r²SCAN run on In4AsP3 (Pm-3m), +1% uniaxial strain along [110] finished: V/N = 21.4 Å^3/atom
PBEsol run on MgLaAuGe2 (I-4m2) finished: V/N = 20.6 Å^3/atom
HSE06 run on CdAlSbSe (R3m) finished: V/N = 29.0 Å^3/atom
HSE06 run on InAl3As2Sb2 (R3m), +1.5% biaxial strain in the (0001) plane finished: V/N = 28.1 Å^3/atom
r²SCAN run on In5AlP6 (P3m1) finished: V/N = 24.8 Å^3/atom
AM05 run on V7Cr (I4/mmm) finished: V/N = 12.8 Å^3/atom
r²SCAN run on PtTe2 (P-3m1), -2.4% biaxial strain in the (0001) plane (remark: doubtful) finished: V/N = 26.9 Å^3/atom; vs expt.: unstrained PtTe2 (P-3m1): volume 24.43 Å³/atom (diffraction)
r2SCAN+rVV10 run on Cr3N (P6_322), -4.5% biaxial strain in the (0001) plane finished: V/N = 9.5 Å^3/atom
HSE06 run on La2Au4Zn2GaSn (C222) finished: V/N = 22.0 Å^3/atom
TPSS run on TaNiGa (F-43m) finished: V/N = 15.4 Å^3/atom
PBEsol run on AuSbAs (P3m1) finished: V/N = 21.5 Å^3/atom
Stillinger-Weber (force field) run on Zn3S2Te (I-4m2) finished: V/N = 22.8 Å^3/atom
GFN1-xTB (tight binding) run on GeSi2 (I4_1/amd), +1% uniaxial strain along [100] finished: V/N = 22.9 Å^3/atom
rVV10 run on SnS2 (R-3m), +1.5% uniaxial strain along [1-100] finished: V/N = 23.8 Å^3/atom
r²SCAN run on Cr8Al3C (P422) finished: V/N = 11.7 Å^3/atom
HSE06 run on WNi3 (Pm-3n) finished: V/N = 11.7 Å^3/atom
HSE06 run on Cd5STe4 (R3m), -1.6% uniaxial strain along [1-100] finished: V/N = 33.1 Å^3/atom
SevenNet-l3i5 (machine-learned potential) run on MgAl (Pm-3m) finished: V/N = 19.4 Å^3/atom
MACE-MPA-0 (machine-learned potential) run on Cd2Hg5Te7 (R3m) finished: V/N = 37.0 Å^3/atom
TM run on CdPt5P (P4/mmm) finished: V/N = 15.5 Å^3/atom
HSE06+D3(BJ) run on SbN9 (R-3), at 6 GPa finished: V/N = 12.0 Å^3/atom
PET-OMAD-S (machine-learned potential) run on TiV5C4N2 (C2) finished: V/N = 8.8 Å^3/atom
PET-OMat-S (machine-learned potential) run on Al3PAsSb (Cm) finished: V/N = 24.6 Å^3/atom
LAK run on SrNbOsGa (F-43m) finished: V/N = 19.1 Å^3/atom
PET-MAD-S 1.6+D3(BJ) (machine-learned potential) run on FrBrCl (C2/m), at 4 GPa finished: V/N = 34.0 Å^3/atom
SCAN+rVV10 run on Sc2Se3 (Immm), +0.5% uniaxial strain along [010] finished: V/N = 24.3 Å^3/atom
r²SCAN run on Pb7Se5Te2 (R-3m) finished: V/N = 30.9 Å^3/atom
PBEsol run on SnGe2Si5 (Pmm2), -1.2% biaxial strain in the (100) plane finished: V/N = 21.9 Å^3/atom
HSEsol run on L12 CrPd3 (remark: not the ground state) finished: V/N = 14.5 Å^3/atom
PBEsol run on Sc2GaN3 (I4/mmm), at 3 GPa finished: V/N = 10.6 Å^3/atom
r²SCAN run on V7Mo (I4/mmm) finished: V/N = 13.5 Å^3/atom
N12 run on AgPbSeF (P4/nmm) finished: V/N = 19.7 Å^3/atom